Q: What does PBEsol give for GaAl2N3 (Cmc21)?
A: The mean atomic volume is 10.8 Å³/atom.

Task: estimate the PBEsol0 result for a neutral Ga vacancy (next to 4 P) in Ga3P2As (I-4m2) (30-atom cell) (remark: doubtful).
Answer: net spin magnetic moment per cell 0.249 μ_B and largest atomic spin magnetic moment 0.019 μ_B

Task: estimate the PBEsol result for BC$_{2}$P (P222$_{1}$, no. 17).
Answer: a-axis lattice constant 4.035 Å, lattice constant b 4.058 Å, c 4.010 Å, ρ 3.328 g/cm3, mean nearest-neighbour distance 1.700 Å and minimum distance between any two atoms 1.645 Å

Q: What does PBEsol give for the (100) surface of NbGa3 (I4/mmm) (5.7 Å film)?
A: The surface energy per unit area is 1.82 J/m^2.

Q: What does HSE06 give for a CaMoO$_{4}$(001) slab (I4$_{1}$/a, no. 88) (11.1 Å slab)?
A: The calculated min. direct gap is 4.806 eV.
Experiment gives bulk CaMoO4 (tetragonal scheelite, I41/a) a band gap of 4.5 eV (single crystal, optical absorption).

Q: What does PBE give for Al$_{2}$GaTi$_{3}$ (P2/m, no. 10)?
A: The mean atomic volume is 16.0 Å³/atom.

Q: What does r2SCAN give for HfZrO4 (Pmmn) (remark: doubtful: it includes the strain energy of another functional's geometry)?
A: The E$_{f}$ is -3.81 eV per atom.

Task: estimate the PBE+D3(BJ) result for a two-dimensional crystal of Hg$_{2}$IP (R3m, no. 160) (3 monolayers).
Answer: cleaving energy 0.31 J/m^2

Q: What does revPBE give for a two-dimensional crystal of orthorhombic GeS (1 monolayer)?
A: The CBM depth below vacuum is 3.16 eV.
When GeS (Pnma) is measured, the electron affinity is 4.11 eV (photoemission ionisation energy minus band gap).

Q: What does optB86b-vdW give for neutral H at an interstitial site ($\mathrm{H_{i}}$) in MnO$_{3}$Zr (R$\bar{3}$, no. 148) (periodic cell with 40 atoms)?
A: The net spin magnetic moment per cell is 1 μ_B and the largest atomic spin magnetic moment is 4.381 μ_B.

Q: What does LDA give for stishovite (O$_{2}$Si) (remark: doubtful: it includes the strain energy of another functional's geometry)?
A: The E$_{f}$ is -3.06 eV per atom.
Experimentally, it has a formation enthalpy of -874.4 kJ/mol (stishovite, 298 K).

Task: estimate the PBEsol result for an O$_{4}$SiSn(010) slab (P2$_{1}$2$_{1}$2, no. 18) (9.8 Å slab).
Answer: calculated min. direct gap 1.969 eV

Q: What does revPBE give for the (111) surface of Fe3Ge (Pm-3m) (6.2 Å film)?
A: The largest atomic spin magnetic moment is 2.325 μ_B.

Task: estimate the LDA result for a two-dimensional crystal of Se$_{8}$TiZr$_{3}$ (Pmm2, no. 25) (1 monolayer) (remark: doubtful).
Answer: ionization potential (IP) 5.88 eV

Task: estimate the PBEsol result for AuIn$_{2}$Ni (C2/m, no. 12).
Answer: a-axis lattice constant 10.76 Å, lattice constant b 9.025 Å, c 5.423 Å and angle β between the conventional lattice vectors a and c 117.8 deg

Q: What does LDA give for a sheet of HfSeTe (P3m1) (2 layers) (remark: doubtful)?
A: The E$_{vac}$ − E$_{F}$ is 5.14 eV.

Task: estimate the LDA result for Pb$_{3}$SSe$_{2}$SnTe (Pmmm, no. 47) (remark: doubtful: the cell and its end members may not have kept one structure).
Answer: ΔE$_{mix}$ vs. Pmmm Pb$_{4}$SSe$_{2}$Te and Pmmm Sn$_{4}$SSe$_{2}$Te -4.073 meV per atom

Task: estimate the PBE+D3 result for a monoclinic ClKO$_{3}$(010) slab (P2$_{1}$/m, no. 11) (8.4 Å slab).
Answer: ionization potential (IP) 6.68 eV

Task: estimate the PBEsol+D3 result for the (11-20) surface of MgZnO2 (P3m1) (6.6 Å film) (remark: doubtful: it includes the strain energy of another functional's geometry).
Answer: surface energy per unit area 1.61 J/m^2

Task: estimate the r2SCAN result for B1 NZr.
Answer: mean density of states in a window of roughly ±0.2 eV centred on E$_{F}$ 0.327 states/eV per atom and ⟨v$_{F}$⟩ 10.38 10⁵ m/s

Task: estimate the PBEsol result for a SeTe(100) slab (C2, no. 5) (22.3 Å slab).
Answer: calculated min. direct gap 0.481 eV
Measurements on bulk Se0.5Te0.5 (alloy, P3121) find an optical gap of 0.75 eV (approximate, nominal composition, optical absorption).

Q: What does r2SCAN give for a slab cut parallel to the (11$\bar{2}$0) plane of STi (t ≈ 8 Å, outermost S atoms replaced with O) (remark: doubtful)?
A: The E$_{vac}$ − E$_{F}$ is 2.98 eV.

Q: What does PBEsol give for Co$_{2}$Sb$_{2}$TiZr (P$\bar{4}$m2, no. 115)?
A: The average electron effective mass is 1.87 m_0.

Task: estimate the rVV10 result for a neutral Te-on-Sb antisite ($\mathrm{Te_{Sb}}$) (site 2 of 2) in hexagonal GeSb$_{4}$Te$_{7}$ (P$\bar{3}$m1, no. 164) (36 atoms per supercell, pure elements as reference).
Answer: energy of formation 0.98 eV

Task: estimate the PBEsol result for the (0001) surface of Pt2Ga3 (P-3m1) (10.4 Å film).
Answer: surface energy per unit area 1.24 J/m^2

Task: estimate the PBEsol result for a two-dimensional crystal of Sb$_{2}$SnTe$_{4}$ (in-plane strain ε$_{xx}$ = ε$_{yy}$ = +1%).
Answer: CBM depth below vacuum 4.43 eV

Q: What does SevenNet-0 (machine-learned potential) give for a neutral In-on-Sb antisite ($\mathrm{In_{Sb}}$) (site 2 of 3) in AsGaIn$_{3}$Sb$_{3}$ (Pmm2, no. 25) (32 atoms per supercell, pure elements as reference)?
A: The energy of formation is 0.76 eV.

Task: estimate the PBEsol result for Cd$_{2}$HfO$_{6}$Ti (R3, no. 146).
Answer: hole effective mass (harmonic mean over directions) 1.901 m_0, Voigt–Reuss–Hill shear modulus 75.12 GPa, Young's modulus (Voigt–Reuss–Hill average) 197.7 GPa, max. Γ phonon freq. (computed cell) 769.0 1/cm, ΔE$_{mix}$ vs. R3c CdHfO$_{3}$ and R3c CdTiO$_{3}$ 9.495 meV per atom and ν$_{VRH}$ 0.316

Task: estimate the PBEsol result for a neutral Cd vacancy ($\mathrm{V_{Cd}}$) in CdInO$_{4}$Sc (R3m, no. 160) (periodic cell with 28 atoms).
Answer: average outward relaxation of the first-neighbor shell around the defect 0.126 Å and greatest distance moved by any host atom 0.141 Å

Task: estimate the PBE result for a cubic BiNa$_{3}$(110) slab (16.1 Å slab) (remark: doubtful: it includes the strain energy of another functional's geometry).
Answer: surface energy per unit area 0.32 J/m^2

Task: estimate the PBE result for the (010) surface of NiSb2 (Pnnm) (6.4 Å film).
Answer: E$_{vac}$ − E$_{F}$ 4.36 eV

Q: What does PBEsol give for an AsFeS(010) slab (P2$_{1}$/c, no. 14) (11.2 Å slab) (remark: doubtful)?
A: The CBM depth below vacuum is 4.75 eV.